Crystal  Space group  System  observed  Method  Remark  Computed band gap [eV]
lead cadmium telluride (PbCdTe₂)  Cm, no. 8  -  -  HSE06@PBE  -  1.04
tausonite (TiSrO₃)  -  -  band gap = 3.2 eV (bulk)  B3LYP  -  3.54
MgHfTiO5  Amm2  -2.4% uniaxial strain along [001]  -  vdW-DF  -  3.15
SnGe₉Si₆  P3m1, no. 156  +1% axial strain in the [0001] direction  -  HSE06  -  0.27
ZrHfSi₂O₈  C222, no. 21  ε = +1% along [100], all other strain components zero  -  HSE06@PBE  -  5.48
GeSi2O6  C222  -2.25% uniaxial strain along [001]  -  HSE06@PBE  -  6.58
zirconium niobium tantalum silicide (ZrNbTa₂Si₄)  Pmmm, no. 47  -  -  WC  -  0.00
SnHfSi₂O₈  P2, no. 3  -  -  PBE0  -  6.16
L10 NiMn  -  at 12 GPa  NiMn (L1_0, P4/mmm) at ambient pressure: band gap = 0 eV (a metal, no gap)  PBE  -  0.00
tantalum oxide (Ta₂O₅)  Cmmm, no. 65  -  Ta2O5 (orthorhombic): band gap = 4.1 eV  PBE  -  2.20
Zn₂GeSiN₄  P2₁, no. 4  (001) biaxial strain, ε = +1%  -  LDA  -  2.76
intermetallic Nb₂Pt₃Co₃  P4̄m2, no. 115  -  -  r²SCAN  -  0.00
Ga₂BAl₃N₆  P31m, no. 157  (0001) biaxial strain, ε = -1%  -  SCAN  -  3.95
antifluorite Li₂Se  -  -  -  GW (G₀W₀@PBE)  -  4.37
cadmium zinc oxide (CdZnO₂)  P4̄m2, no. 115  -  -  PBE+U  -  0.22
barium zirconium titanium oxide (Ba₂ZrTiO₆)  P4/mmm, no. 123  -  Ba2ZrTiO6 (alloy, Pm-3m): band gap = 3.3 eV (diffuse reflectance)  PBE  -  2.26
intermetallic OsRuAl₄  C2/m, no. 12  -  -  HSE06  -  0.77
TlPO₃  P4̄2₁c, no. 114  +1% axial strain in the [001] direction  -  PBE0@PBE  -  5.18
CdLi₂SiO₄  C222₁, no. 20  -  -  HSE06@PBE  -  4.42
NiTiGeSi  Pm, no. 6  +3% axial strain in the [100] direction  -  PBEsol  -  0.00
wurtzite InN  -  (0001) biaxial strain, ε = +0.8%  unstrained InN (P63mc): band gap = 0.7 eV (approximate)  PBEsol  doubtful: so small a gap may close between the k-points  0.02
β-Sn  -  (001) biaxial strain, ε = -3%  unstrained Sn (I41/amd): band gap = 0 eV (a metal, no gap)  TPSS  -  0.00
antifluorite Na₂Se  -  ε = +2% along [001], all other strain components zero  -  PBEsol  -  1.94
Mg3Zn5O8  Amm2  -  -  HSE06@PBE  -  3.34
intermetallic CoAl  P2₁3, no. 198  +1% axial strain in the [001] direction  unstrained CoAl (Pm-3m): band gap = 0 eV (metallic, no gap)  PBE  -  0.00
ZrPtS4  P2/m  -1.5% uniaxial strain along [010]  -  GW (G₀W₀@PBE)  -  1.24
ZrPCl  P3m1, no. 156  (0001) in-plane biaxial strain of +2.4%, no out-of-plane cell relaxation  -  GW (G₀W₀@PBE)  -  2.60
hafnium zirconium oxide (HfZrO₄)  Pc, no. 7  (001) biaxial strain, ε = -0.8%  -  HSE06@PBE  -  6.03
ZrO2  P42/nmc  +0.75% biaxial strain in the (110) plane  unstrained ZrO2 (tetragonal, P42/nmc): band gap = 5.8 eV  HSE06@PBE  -  6.05
3R-MoS₂  -  (0001) biaxial strain, ε = +1%  -  GW (G₀W₀@PBEsol)  -  1.10
CsNiAs2Te7  C2  -  -  PBE  -  0.00
gallium aluminum oxide (GaAlO₃)  R3c, no. 161  -  GaAlO3 (alloy, R-3c): band gap = 6.45 eV (film, XPS energy-loss onset)  r²SCAN  -  4.71